Simulation summary

Crystal	Symmetry	System	measured	Method	Result
ScBa3S4Cl	I4/mcm	-	-	DFT (PBE)	theoretical smallest direct gap 2.56 eV
MnPoO3	Pnma	-	-	r2SCAN meta-GGA	theoretical smallest direct gap 1.94 eV
VAl2O4	Imma	-	-	r2SCAN meta-GGA	theoretical smallest direct gap 1.49 eV
WLiRb2Br6	P-6m2	-	-	r2SCAN meta-GGA	theoretical smallest direct gap 1.84 eV
BeCl2	P21/c	-	-	r²SCAN+rVV10	theoretical smallest direct gap 7.33 eV
TiMnBa2O6	R3m	-	-	r²SCAN+U	theoretical smallest direct gap 2.47 eV
ordered Cs0.5Li0.5Br	P4/nmm	-	-	HSE06 hybrid DFT	theoretical smallest direct gap 5.84 eV
GaCu2BS4	I-42m	-	-	HSE06 hybrid DFT	theoretical smallest direct gap 1.91 eV; crystallographic density Dx 4.24 g/cm3; energy relative to the most stable decomposition products 44 meV/atom
BaBr6	C2/c	-	-	r2SCAN meta-GGA	theoretical smallest direct gap 1.72 eV
CrIn2Te4	I4/m	-	-	HSE06 hybrid DFT	theoretical smallest direct gap 1.83 eV
CoVO3	R-3	-	-	r²SCAN+rVV10	theoretical smallest direct gap 0.60 eV
BiCaO2Br	P21/m	-	-	HSEsol	theoretical smallest direct gap 4.88 eV; crystallographic density Dx 5.87 g/cm3; energy relative to the most stable decomposition products -88 meV/atom
Ga2BeZnTe5	P1	spin-paired calculation	-	r2SCAN meta-GGA	theoretical smallest direct gap 1.85 eV
ZrOCl2	P63/mmc	-	-	HSE06 hybrid DFT	theoretical smallest direct gap 3.83 eV
akimotoite (MgSiO3)	R-3	-	MgSiO3 (enstatite, Pbca): band gap = 8.8 eV (300 K, normal-incidence specular reflectance)	HSE06 hybrid DFT	theoretical smallest direct gap 8.25 eV
HgRb2Cl2F2	I4/mmm	-	-	HSE06 hybrid DFT	theoretical smallest direct gap 4.72 eV
ferropseudobrookite (Ti2FeO5)	-	-	-	r²SCAN+U	theoretical smallest direct gap 1.51 eV
V2Li3O5	C2/c	-	-	r²SCAN+U	theoretical smallest direct gap 0.74 eV
Rb2ZnFe2S4	P42/nnm	-	-	HSE06 hybrid DFT	theoretical smallest direct gap 2.80 eV
Cu2La4O4S3	I4/mmm	-	-	HSE06 hybrid DFT	theoretical smallest direct gap 3.06 eV
Ta2O5	I-4m2	-	Ta2O5 (Amm2): band gap = 4.0 eV (powder, diffuse reflectance)	r2SCAN meta-GGA	theoretical smallest direct gap 1.24 eV
Pt2FeAgO6	Cmmm	-	-	r²SCAN+U	theoretical smallest direct gap 0.92 eV
AuAgBaTe2	Pnma	-	-	HSE06 hybrid DFT	theoretical smallest direct gap 1.11 eV
Cu3PSeS3	Pmn21	-	-	HSE06 hybrid DFT	theoretical smallest direct gap 2.15 eV; crystallographic density Dx 4.49 g/cm3
InGaS3	Cmc21	-	InGaS3 (P61): band gap = 2.73 eV (imaging spectroscopic ellipsometry)	HSE06 hybrid DFT	theoretical smallest direct gap 2.92 eV
orthorhombic GeS	Pnma	-	smallest direct gap = 1.7 eV (single crystal, 20 K, photoreflectance)	r²SCAN+rVV10	theoretical smallest direct gap 1.29 eV
FeMnY2O6	P21/c	-	-	r²SCAN+U	theoretical smallest direct gap 1.33 eV
Rb2GeBr5Cl	I4mm	-	-	HSE06+D3	theoretical smallest direct gap 1.80 eV; crystallographic density Dx 4.19 g/cm3; energy relative to the most stable decomposition products 4 meV/atom
BaLiTeF	P4/nmm	-	-	HSE06 hybrid DFT	theoretical smallest direct gap 3.38 eV; crystallographic density Dx 4.88 g/cm3; energy relative to the most stable decomposition products 56 meV/atom
SnF2	I4mm	-	-	optB86b-vdW	theoretical smallest direct gap 3.52 eV
YHBr2	P63/mmc	-	-	HSE06 hybrid DFT	theoretical smallest direct gap 4.66 eV
RbCdN3O6	R3	-	-	HSE06 hybrid DFT	theoretical smallest direct gap 4.19 eV